DFT results

Heusler FeCo2Ge (Fm-3m), +0.8% uniaxial strain along [111] by DFT (PBEsol) → total magnetic moment per atom 1.36 μ_B/atom [experiment: unstrained FeCo2Ge (full-Heusler, Fm-3m): saturation moment per atom 1.385 μB]
ZrTiPbO2 (Cmcm) by hybrid DFT (HSE06) → total magnetic moment per atom 0.25 μ_B/atom
Co2AlSi (Fm-3m), +0.8% biaxial strain in the (110) plane by DFT (PBEsol) → total magnetic moment per atom 0.28 μ_B/atom
Fe6SiGe2 (P-62m) by DFT (PBEsol) → total magnetic moment per atom 1.32 μ_B/atom
Cd3HgMn2Te6 (P3m1) by DFT (PBEsol) (remark: not the ground state) → total magnetic moment per atom 0.83 μ_B/atom
EuLa2Ga3 (P4/mmm) by WC → total magnetic moment per atom 1.14 μ_B/atom
ScRhNi2 (P4/mmm), fixed ScRhPt2 cell by r2SCAN+rVV10 → total magnetic moment per atom 0.31 μ_B/atom
NbPd2Cu (P4/mmm) by DFT (r2SCAN) → total magnetic moment per atom 0.49 μ_B/atom
Li3UO4 (I4/mmm), +3% uniaxial strain along [100] by PBEsol+SOC → total magnetic moment per atom 0.10 μ_B/atom
Zr6Cr3IrPt2 (Cmmm) by hybrid DFT (HSE06) (remark: doubtful: the cells may be in different spin or electronic states, so their differences needn't come from the stated change) → total magnetic moment per atom 0.43 μ_B/atom
NbCoGa2 (P4/mmm), uniaxial [100] strain of -3% by hybrid DFT (HSE06) → total magnetic moment per atom 0.26 μ_B/atom
CoMoN2 (P63mc) by PBEsol+SOC → total magnetic moment per atom 0.21 μ_B/atom
Co4CuAgAl2 (Cmmm), +3% equibiaxial strain in (001) by DFT (r2SCAN) → total magnetic moment per atom 0.78 μ_B/atom
CaCo2O6 (P-31m), uniaxial [11-20] strain of +2.25% by optB86b-vdW → total magnetic moment per atom 0.45 μ_B/atom
Mn2InGe (P4/mmm) by DFT (PBEsol) → total magnetic moment per atom 0.94 μ_B/atom
VFe4 (I4/mmm) by DFT (r2SCAN) (remark: doubtful) → total magnetic moment per atom 1.63 μ_B/atom